Task: estimate the DFT (PBE) result for the Sn_{Ga} defect (site 4 of 4) in Ga₂AlAs₃ (P1, No. 1) (1 in 8).
Answer: theoretical widest gap near the Fermi level 0.256 eV and theoretical gap between filled and empty levels 0.000 eV

Task: estimate the DFT (PBEsol) result for Fe substituting for Ni in cubic perovskite KNiF3 (Pm-3m) (1 in 6) (remark: doubtful: the moment doesn't fit the electron count, so bands are partly filled on this k-mesh).
Answer: theoretical widest gap near the Fermi level 1.132 eV and theoretical gap between filled and empty levels 0.000 eV
Experiment gives undoped KNiF3 (cubic perovskite, Pm-3m) a band gap of 6.2 eV (approximate value).

Task: estimate the HSE06 hybrid DFT result for the Pb_{Al} defect in Ga₃AlN₄ (P4̄3m, No. 215) (1 in 4).
Answer: theoretical widest gap near the Fermi level 1.712 eV, theoretical gap between filled and empty levels 0.377 eV, net spin moment of the cell 0.968 μB and largest spin moment on one atom 0.150 μB
Experimentally, Al0.25Ga0.75N (alloy, amorphous) has an optical gap of 4.1 eV (film, from transmission cutoff near 300 nm, UV-visible transmission).

Q: What does GFN1-xTB (tight binding) give for the neutral V_{Si} defect (site 5 of 5) in GeSi₅ (P1̄, No. 2) (24-atom cell) (remark: doubtful: the cell, or its vacuum, may be too small for this result)?
A: The theoretical widest gap near the Fermi level is 0.322 eV and the theoretical gap between filled and empty levels is 0.322 eV.

Q: What does PBE0 give for the neutral V_{In} defect in ScCu₂InO₄ (P3̄m1, No. 164) (32-atom cell)?
A: The theoretical widest gap near the Fermi level is 1.791 eV, the theoretical gap between filled and empty levels is 0.000 eV, the net spin moment of the cell is 3 μB and the largest spin moment on one atom is 0.299 μB.

Q: What does HSE06@PBE give for GaAl₂N₃ (P3m1, No. 156)?
A: The theoretical widest gap near the Fermi level is 4.094 eV and the theoretical gap between filled and empty levels is 4.094 eV.
As measured, GaAl2N3 (alloy, P63mc) has a band gap of 4.87 eV (film, optical transmittance and reflectance).

Task: estimate the HSE06@PBE result for the C_{Ge} defect in wurtzite SiGe (1 in 24).
Answer: theoretical widest gap near the Fermi level 0.970 eV and theoretical gap between filled and empty levels 0.970 eV
As measured, Si0.5Ge0.5 (alloy, amorphous) has an optical gap of 1.45 eV (film, hydrogenated a-Si,Ge:H, about 50 at.% Ge, glow discharge, Tauc plot).

Task: estimate the HSE06@PBE result for a sheet of Ge2SSe.
Answer: theoretical widest gap near the Fermi level 1.601 eV and theoretical gap between filled and empty levels 1.601 eV

Task: estimate the SCAN result for lithium chloride (R3̄m, No. 166) (under +1% of biaxial strain in the (111) plane).
Answer: theoretical widest gap near the Fermi level 7.328 eV and theoretical gap between filled and empty levels 7.328 eV
Measurements on unstrained LiCl (Fm-3m) find a band gap of 9.4 eV.

Q: What does HSE06@PBE give for the neutral V_{S} defect (site 2 of 2) in dipotassium disulfide (P6̄2m, No. 189) (36-atom cell)?
A: The theoretical widest gap near the Fermi level is 2.715 eV and the theoretical gap between filled and empty levels is 2.715 eV.

Q: What does DFT (PBE) give for P substituting for Si (site 4 of 5) in SiC (P3m1) (20% P)?
A: The theoretical widest gap near the Fermi level is 1.098 eV and the theoretical gap between filled and empty levels is 0.000 eV.
Experiment gives undoped SiC (phase not stated) a band gap of 3.0 eV (indirect).

Task: estimate the PW91 result for diamond (carbon).
Answer: theoretical widest gap near the Fermi level 4.163 eV and theoretical gap between filled and empty levels 4.163 eV
When it is measured, the band gap is 5.47 eV (diamond, undoped).

Task: estimate the PBE0+D4 result for the Ga_{Al} defect (site 2 of 3) in InAl₃O₆ (R3, No. 146) (1 in 12).
Answer: theoretical widest gap near the Fermi level 5.787 eV and theoretical gap between filled and empty levels 5.787 eV

Task: estimate the PBEsol0 result for Fe substituting for Ga (site 3 of 3) in InGa3N4 (P3m1) (1 in 12).
Answer: theoretical widest gap near the Fermi level 2.510 eV, theoretical gap between filled and empty levels 2.510 eV, net spin moment of the cell 5 μB and largest spin moment on one atom 4.015 μB
In the lab, InGa3N4 (alloy, P63mc) shows a band gap of 2.55 eV (film, 105 nm, 295 K, optical transmission).

Task: estimate the r2SCANh result for the Zn_{Al} defect (site 1 of 3) in Al₃GaO₆ (Cm, No. 8) (1 in 9).
Answer: theoretical widest gap near the Fermi level 4.902 eV, theoretical gap between filled and empty levels 0.000 eV, net spin moment of the cell 1 μB and largest spin moment on one atom 0.187 μB
Experimentally, Al3GaO6 (alloy, R-3c) has a band gap of 7.88 eV (film, XPS energy-loss onset).

Task: estimate the PBE0@PBE result for MgZn₂O₃ (P3m1, No. 156).
Answer: theoretical widest gap near the Fermi level 3.658 eV and theoretical gap between filled and empty levels 3.658 eV
In the lab, MgZn2O3 (alloy, P63mc) shows a band gap of 3.99 eV (film, optical transmission).

Task: estimate the PW91 result for the neutral Vac_{O} defect (site 3 of 3) in calcium metavanadate (C2/m, No. 12) (27-atom cell).
Answer: theoretical widest gap near the Fermi level 2.199 eV and theoretical gap between filled and empty levels 0.170 eV

Q: What does DFT (PBEsol) give for a neutral Cs vacancy in CsKH2F4 (I422) (under -1.5% of biaxial strain in the (001) plane, 32-atom cell)?
A: The theoretical widest gap near the Fermi level is 6.634 eV and the theoretical gap between filled and empty levels is 0.000 eV.

Q: What does DFT (PBEsol) give for Cd substituting for Ga in In2GaAlO6 (R3) (1 in 4)?
A: The theoretical widest gap near the Fermi level is 1.763 eV and the theoretical gap between filled and empty levels is 0.000 eV.

Task: estimate the PBE+D3(BJ) result for In₃GaTe₄ (P3m1, No. 156).
Answer: theoretical widest gap near the Fermi level 0.207 eV and theoretical gap between filled and empty levels 0.207 eV

Task: estimate the r2SCAN meta-GGA result for NaMgBO3 (C2/c).
Answer: theoretical widest gap near the Fermi level 4.597 eV and theoretical gap between filled and empty levels 4.597 eV

Q: What does HSE06@PBE give for N substituting for O (3-fold site) in ZrO2 (Pnma) (12.5% N)?
A: The theoretical widest gap near the Fermi level is 2.950 eV, the theoretical gap between filled and empty levels is 1.775 eV, the net spin moment of the cell is 1 μB and the largest spin moment on one atom is 0.263 μB.
When ZrO2 (phase not stated) is measured, the band gap is 5.8 eV (gate oxide).

Q: What does DFT (PBEsol) give for a neutral Sb vacancy in In4SbP3 (P-43m) (32-atom cell)?
A: The theoretical widest gap near the Fermi level is 0.500 eV and the theoretical gap between filled and empty levels is 0.000 eV.

Task: estimate the HSE06 hybrid DFT result for a 2D sheet of InGaSSe.
Answer: theoretical widest gap near the Fermi level 2.926 eV and theoretical gap between filled and empty levels 2.926 eV